Compound; Space group; System; Theory; Result; experiment
ZrSi2O6; No. 21; -; HSE06@PBE; calculated minimum vertical band gap 6.959 eV; -
GeSb2Se2Te2; -; sheet; HSE06@PBE; calculated minimum vertical band gap 1.013 eV; -
CuZn; No. 221; at the lattice parameters of AuZn; r²SCAN; "C44 38.17 GPa; Poisson's ratio from the Hill-averaged bulk and shear moduli 0.299"; unstrained CuZn (Pm-3m): C44 = 82.4 GPa (experiment), Poisson's ratio = 0.356 (298 K, adiabatic, Hill average of single-crystal elastic constants, ultrasonic)
KLuAg8Sb4; C2/m; -; PET-OMAD-S (machine-learned potential); "isotropic shear modulus μ (Hill approximation) 17.23 GPa; Hill-averaged Young's modulus 47.16 GPa"; -
sinoite (Si2N2O); -; pressure: 4 GPa; LDA; mean atomic volume 11.1 Å³/atom; Si2N2O (Cmc21) at ambient pressure: volume = 11.82 Å³/atom (diffraction)
Al3P2As; No. 156; at the lattice parameters of Ga3P2As; rSCAN; calculated minimum vertical band gap 2.887 eV; -
B1 SrTe; -; -; GGA-PBE; ⟨ε∞⟩ 5.966; -
W6CdPbSe6; No. 174; -; PET-OMat-S (machine-learned potential); B0 43 GPa; -